LDA run on monoclinic LaBiO2Se (P2_1/m), -1.5% uniaxial strain along [001] finished: computed VBM–CBM gap = 2.2 eV
HSE06 run on Zn5Se4Te (I-4m2), -2% biaxial strain in the (100) plane (remark: without LO-TO splitting) finished: highest-frequency Γ mode without LO–TO splitting = 240 cm-1
r2SCAN run on brookite (TiO2), -1.6% uniaxial strain along [001] finished: maximum first-shell O–neighbour separation r_max = 2.047 Å, mean ε_trans = 0.559 %
HSE06 run on tetragonal Cs2MoOF5 (I4mm), -2.4% biaxial strain in the (001) plane finished: average volume per atom = 22 Å³ per atom
HSE06 run on TiGe2C3 (P63mc) finished: computed lowest direct band-gap energy E_dir = 2.497 eV
MACE-MPA-0 (machine-learned potential) run on rhombohedral In5PSb4 (R3m), -3% biaxial strain in the (0001) plane finished: strain energy Es = 17.71 meV per atom, average in-plane stress (tensile positive) = -2.819 GPa
HSE06 run on MgCd2Hg2Te5 (Imm2) finished: computed VBM–CBM gap = 1.1 eV
HSE06+D3(BJ) run on monoclinic Sn2TiSe4Te2 (C2/m), at 1.5 GPa finished: density of states within about 0.2 eV of the Fermi energy = 0.250 states/eV per atom
SCAN run on Sc2MoGa3 (R-3m) finished: density of states within about 0.4 eV of the Fermi energy = 0.641 states/eV per atom
PBEsol run on A15 Ta3Au finished: average volume per atom = 17 Å³ per atom [experiment: volume = 17.78 Å³/atom (diffraction)]
DD-r2SCANH run on tetragonal KBiHf2O6 (P4mm) finished: computed VBM–CBM gap = 5.3 eV
rev-vdW-DF2 run on orthorhombic LaTaO4, +3% biaxial strain in the (100) plane finished: average volume per atom = 14 Å³ per atom [experiment: unstrained LaTaO4 (Cmc21): volume = 13.63 Å³/atom (diffraction)]
LDA run on rhombohedral Bi (R-3m), +1.6% biaxial strain in the (11-20) plane, other dimensions held finished: density of states within about 0.2 eV of the Fermi energy = 0.101 states/eV per atom
PBEsol run on orthorhombic YLuO3 (Pnma), +1.5% biaxial strain in the (001) plane finished: strain energy Es = 5.123 meV per atom, average in-plane stress (tensile positive) = 4.043 GPa
HSE06 run on rhombohedral KNaBa2Br6 (R3) finished: formation energy per atom = -2.2 eV per atom
PBEsol run on orthorhombic ScAgAlSn (Pmmm), on the lattice of ScAgGaSn finished: lowest zone-centre optic mode frequency (negative when imaginary) = 66.81 cm-1, electron-phonon interaction constant lambda = 0.265, electron mean free path (EMFP) at 300 K = 13.16 nm
LDA run on tetragonal Ti3WIn2 (P4/mmm) finished: density of states within about 0.2 eV of the Fermi energy = 0.655 states/eV per atom
PET-MAD-S 1.6 (machine-learned potential) run on tetragonal FrBa2F5 (I4/mmm) finished: average volume per atom = 22 Å³ per atom
PBEsol run on Na2PbGeSe4 (Cm), +1.5% biaxial strain in the (010) plane finished: strain energy Es = 1.127 meV per atom, average in-plane stress (tensile positive) = 0.479 GPa
PET-MAD-S 1.6 (machine-learned potential) run on RbAg2F3 (Immm) finished: formation energy per atom = -1.7 eV per atom
r2SCAN+rVV10 run on HfSi3C4 (R3m) finished: computed VBM–CBM gap = 1.5 eV
PET-OMAD-S (machine-learned potential) run on monoclinic ScInN2 (P2/m) finished: bulk elastic modulus = 180 GPa
r2SCAN run on tetragonal Hf2As (I4/mmm) finished: average volume per atom = 19 Å³ per atom
PET-OMAD-S (machine-learned potential) run on orthorhombic In3SbSeS (Cmcm) finished: elastic-constant Debye temperature TD = 213.4 K